With MS-B86bl, we obtain for Ba2 H7 Tc1 (Cm) an atomic volume of 14.6 Å^3/atom.
Calculations on marcasite iron(II) disulfide (+0.75% biaxial strain parallel to (001)) with r2SCAN yield an atomic volume of 13.6 Å^3/atom. Experiment gives unstrained FeS2 (Pnnm) a volume of 13.61 Å³/atom (diffraction).
With vdW-DF3-opt2, we obtain for MgSc2Se4 (magnesium scandium selenide) (R-3m) an atomic volume of 27.3 Å^3/atom.
With PBEsol, we obtain for Bi1 In4 P3 (Amm2) an atomic volume of 28.2 Å^3/atom.
Calculations on NbRuRhAl (I-4m2) with PBEsol yield an atomic volume of 14.5 Å^3/atom.
With PBEsol, we obtain for Cs2 Ni4 S1 Se3 (Amm2) an atomic volume of 21.1 Å^3/atom.
With mBEEF, we obtain for Hf1 Mo1 Rh1 Zr1 (P4mm) (external pressure of 3 GPa) an atomic volume of 17.2 Å^3/atom.
Calculations on Na2ZnSiS2Se2 (Fmm2) (+1.2% biaxial strain in the (010) plane) with PBEsol yield an atomic volume of 24.4 Å^3/atom.